## CrAl8 in I4/mmm
DFT-LDA results
net magnetic moment: 0.21 μB per atom

## Mn2Ru5RhGa4 in Cm, +3% biaxial strain in the (010) plane, other dimensions held
r2SCAN meta-GGA results
remark: not the ground state
net magnetic moment: 0.49 μB per atom

## Co2 Ga1 Ir2 Mn2 Si1 in P4̄m2, (001) biaxial strain, ε = +1.5%
HSE06 hybrid DFT results
net magnetic moment: 1.25 μB per atom

## Fe1 Ni5 Pt1 in Imm2
DFT (PBEsol) results
net magnetic moment: 0.88 μB per atom

## Na2BaMnP2O8 in P-3m1
HLE16 results
net magnetic moment: 0.36 μB per atom

## F6 Ir1 Na2 in P3̄1m, (0001) biaxial strain, ε = +0.5%
DFT (PBEsol) results
net magnetic moment: 0.11 μB per atom

## Cd1 Cl6 Cr1 Tl1 in P312
vdW-DF2 results
net magnetic moment: 0.33 μB per atom

## Ag1 Ni2 S4 V1 in P4̄2m, +2% (001) biaxial strain, out-of-plane dimension fixed
HSE06 hybrid DFT results
net magnetic moment: 0.25 μB per atom

## Co1 O6 Pb1 Ru1 in P3̄1c
DFT (PBEsol) results
net magnetic moment: 0.11 μB per atom

## Co2NiCu in P21/m
SOGGA results
net magnetic moment: 0.93 μB per atom

## Co1 Fe2 Ge1 in F4̄3m, (110) biaxial strain, ε = +2%
WC results
net magnetic moment: 1.27 μB per atom
measured: unstrained Co1 Fe2 Ge1 (F-43m): saturation moment per atom = 1.25 μB (polycrystal, 5 K, SQUID magnetometry at 5 T)

## Cr1 O2 Zn1 in Cmmm
r2SCAN meta-GGA results
net magnetic moment: 0.00 μB per atom

## Al1 Mn4 W1 in F4̄3m
vdW-DF-cx results
remark: doubtful
net magnetic moment: 0.18 μB per atom

## Cu5 Ni2 in R3̄m
optPBE-vdW results
net magnetic moment: 0.12 μB per atom

## Ni7 Pt5 in Pmmm
EV93 results
net magnetic moment: 0.59 μB per atom

## SmAu2Ge2 in I4/mmm
WC results
net magnetic moment: 1.15 μB per atom

## F6 Fe1 Zr1 in Fm3̄m
HSE06 hybrid DFT results
net magnetic moment: 0.50 μB per atom

## Co1 Ni3 V2 in P4/mmm
DFT-LDA results
net magnetic moment: 0.38 μB per atom

## Cr1 Ir2 Te4 in C2/m
PBEsol+SOC results
net magnetic moment: 0.55 μB per atom

## Cr2Ir3Pt3 in Fmmm
DFT (PBEsol) results
net magnetic moment: 0.49 μB per atom

## Cr1 H6 Li3 in C2/m
DFT-LDA results
net magnetic moment: 0.30 μB per atom

## Cu3 Fe1 Ni3 in I4mm
SCAN+rVV10 results
net magnetic moment: 0.58 μB per atom

## Y2Co4SiGe in Amm2, spins ferromagnetic
r2SCAN meta-GGA results
net magnetic moment: 0.23 μB per atom

## Ni2In-type MnFeGe
MGGAC results
net magnetic moment: 2.02 μB per atom

## Fe1 O1 in I4/mmm, in the unit cell of FeN
DFT (PBEsol) results
net magnetic moment: 0.00 μB per atom

## O2 S1 Tm2 in P3̄m1
SCAN+rVV10 results
net magnetic moment: 0.80 μB per atom

## Fe2 Ir4 Pt3 in C2/m
DFT (PBEsol) results
remark: not the ground state
net magnetic moment: 0.64 μB per atom

## Pt1 S8 Sn2 V1 in P3̄m1, in the unit cell of VSn₂PtSe₈
TM results
net magnetic moment: 0.08 μB per atom

## Co1 O1 in F4̄3m, ↑↑↓↓
HSE06 hybrid DFT results
net magnetic moment: 0.00 μB per atom

## Rh1 V1 in Pmma, in the unit cell of NbRh
TPSS results
net magnetic moment: 0.62 μB per atom

## double perovskite La₂FeCoO₆ in R3̄
HSEsol results
net magnetic moment: 0.50 μB per atom

## Al3 Mn1 Ru2 in P4/mmm
HSE06 hybrid DFT results
net magnetic moment: 0.66 μB per atom